tetragonal Mn3AsH (#123) by r2SCAN+DMFT at 600 K with no U on the anions and a fixed double counting -> visible light transmittance of a 10 nm metal film (DMFT) 24 %, paramagnetic gap from the DMFT optics calculation 0.0 eV, DMFT optical conductivity integrated up to 0.5 eV, normalized to the band-structure value 40 %, optical absorption coefficient α at λ = 5000 nm (DMFT) 20.8 per μm, DMFT reflectance at 5000 nm 79 %, DMFT solar absorptance of a flat surface 42.1 %
cubic Mg16Al12Sn intermetallic (#217) by the Boltzmann equation for a metal (r2SCAN, scaled by Ziman's formula, with PBEsol's spin-orbit correction) -> Ziman resistivity ρ_e-ph at T = 77 K (r²SCAN plus SOC correction, if any) 4.60 uOhm cm
triclinic AgNi2TeO6 (#1) by r2SCAN+U -> crystallographic density D_x 6.59 g/cc, formation energy ΔE_cp relative to the most competing phases 44 meV/atom
tetragonal KAg2PS4 (#121) by r2SCAN+rVV10 -> shear elastic modulus 16 GPa, Young's modulus of elasticity 42 GPa
triclinic SrP8 (strontium phosphide) (#2), (101) facet by r2SCAN -> surface formation energy 0.51 J/m²
monoclinic Cd2Pt3O8 (cadmium platinum oxide) (#12) by r2SCAN+U -> formation energy per atom -0.95 eV atom⁻¹
B-Nb2O5 by HSE06 -> calculated electronic band gap 4.11 eV [experiment: Nb2O5 (amorphous): band gap = 3.4 eV]
L12 ScAl3 (#221) by r2SCAN -> second-largest principal plasma energy ħω_p as a fraction of the largest 1, fraction of incident solar radiation absorbed by a flat surface 40 %, luminous transmittance in daylight (10 nm film) 11 %, quasi-static Q_LSPR (−ε_1/ε_2) at 633 nm 0.00, R at 633 nm 59 %, reflectance contrast between polarisations at 633 nm 0 points
trigonal BaGeTeO6 (#149) by DD-RSH-CAM with spin-orbit coupling -> calculated electronic band gap 7.09 eV
orthorhombic Y3ThN4 (yttrium thorium nitride) (#65) by r2SCAN -> bulk modulus K 171 GPa
orthorhombic V5GaC2 (vanadium gallium carbide) (#71), (013) facet by r2SCAN -> surface formation energy 2.64 J/m²
rhombohedral Ra3Y4O9 (radium yttrium oxide) (#155) by a fit to the RPA's screening (on r2SCAN's bands) -> range-separation parameter 1.38 Å⁻¹
tetragonal HoTi2Ga4 intermetallic (#139) by r2SCAN -> formation energy per atom -0.61 eV atom⁻¹
RbSm3F10 (Fm-3m) by r2SCAN (remark: 4f levels left out) -> calculated electronic band gap 7.50 eV
orthorhombic CaMnO3(011) slab by r2SCAN -> surface formation energy 1.49 J/m²
rhombohedral NiMn2Ti3(PO4)6 (#146) by r2SCAN+U (remark: the magnetic order is undecided) -> largest local moment 4.35 Bohr magnetons, μ_0M 0.32 T, E(lowest non-FM order) − E(FM) -1 meV per magnetic atom
rhombohedral Mg2InTaO6 (magnesium indium tantalum oxide) (#146), temperature: 300, mass of: Mg, mass: 137.3 by Boltzmann equation in the hybrid HSE06, with Mg's mass set to 137.3 -> ⟨κ_l⟩ (300 K, BTE, HSE06, one element assigned a different mass) 7.71 W/(m K), κ_L along the highest-κ_L direction with one element's mass modified (BTE, HSE06, 300 K) 8.16 W/(m K), smallest principal value of the HSE06 BTE lattice thermal conductivity tensor at room temperature with the mass of one element artificially altered 7.48 W/(m K), κ_L,max/κ_L,min at room temperature (HSE06 phonon BTE, mass of one element altered) 1.09, directionally averaged lattice thermal conductivity of the isotopically pure crystal at room temperature from the Boltzmann transport equation using HSE06, with an altered atomic mass for one element 7.84 W/(m K), average phonon linewidth-to-frequency ratio at room temperature from the HSE06 Boltzmann transport equation with the mass of one element altered 2.24 %
bcc Ba by r2SCAN+rVV10 -> atomic volume 62.7 Å³/atom [experiment: volume = 63.44 Å³/atom (300 K, diffraction)]
tetragonal Ga2SiS(211) slab (#122) by r2SCAN+rVV10 -> surface formation energy 0.92 J/m²
tetragonal MnGa2 intermetallic (#123) by r2SCAN -> formation energy per atom -0.16 eV atom⁻¹
hexagonal PrPd2Ga3 intermetallic (#191) by r2SCAN with the coupling to phonons -> Sommerfeld coefficient γ (r2SCAN, SOC-corrected where applicable) 7.77 mJ/(mol K²)
monoclinic CaHf4O9 (calcium hafnium oxide) (#12) by r2SCAN -> shear elastic modulus 64 GPa, Young's modulus of elasticity 171 GPa
orthorhombic SrZn2O3 (strontium zinc oxide) (#71) by Boltzmann equation in r2SCAN -> wave-like tunneling fraction of the lattice thermal conductivity at room temperature from the Boltzmann transport equation with r2SCAN 9.72 %, ratio of largest to smallest principal lattice thermal conductivity at room temperature from the phonon Boltzmann equation at the r²SCAN level 1.21, minimum principal component of κ_ph(300 K) from the BTE at the r²SCAN level 4.13 W/(m K), r2SCAN Boltzmann-equation mean phonon linewidth relative to frequency at room temperature 4.98 %, average lattice thermal conductivity at room temperature (r2SCAN) 4.5 W/(m K)
orthorhombic Ba2In2O5 (barium indium oxide) (#46) by strained cells' levels (r2SCAN, without spin-orbit coupling) -> hole deformation potential Ξ_h 1.8 eV